Simulation summary

| crystal | symmetry | system | theory | remark | result | experimental value |
|---|---|---|---|---|---|---|
| YScCl6 | R3 | - | GGA-PBE | - | hole mass (harmonic mean over directions) 1.442 m_e | - |
| Cd4Mg3HgS4Se4 | P3m1 | - | GGA-PBE | - | hole mass (harmonic mean over directions) 0.365 m_e | - |
| W2Se3Te | Pmn21 | - | rev-vdW-DF2 | - | hole mass (harmonic mean over directions) 1.023 m_e | - |
| tungsten disulfide (WS2) | P63/mmc | - | rev-vdW-DF2 | - | hole mass (harmonic mean over directions) 0.626 m_e | WS2 (single-layer 2H, P63/mmc): hole mass = 0.45 m_e (monolayer, doped, 85 K, ARPES) |
| WMoS2Te2 | - | sheet | GGA-PBE | - | hole mass (harmonic mean over directions) 4.384 m_e | - |
| SnGeSeTe | R3m | - | LDA | doubtful: the gap is so narrow that the bands may be inverted | hole mass (harmonic mean over directions) 0.179 m_e | - |
| YAl3P3N | Cm | - | vdW-DF-C09 | - | hole mass (harmonic mean over directions) 0.476 m_e; energy of mixing from YAl3N4 and YAl3P4 in the Cm structure -77.63 meV/atom | - |
| Li2GaAlO4 | C2/m | - | r²SCAN | - | hole mass (harmonic mean over directions) 1.176 m_e | - |
| Cd5SeTe4 | R3m | - | r²SCAN | - | hole mass (harmonic mean over directions) 0.211 m_e | - |
| SrCdF4 | P4/mmm | - | r²SCAN | doubtful | hole mass (harmonic mean over directions) 1.958 m_e | - |
| Al2SeS | P63mc | atomically thin sheet, 1L | r2SCAN+D4 | - | hole mass (harmonic mean over directions) 2.352 m_e | - |
| MoAsF | R3m | - | r²SCAN | doubtful | hole mass (harmonic mean over directions) 1.630 m_e | - |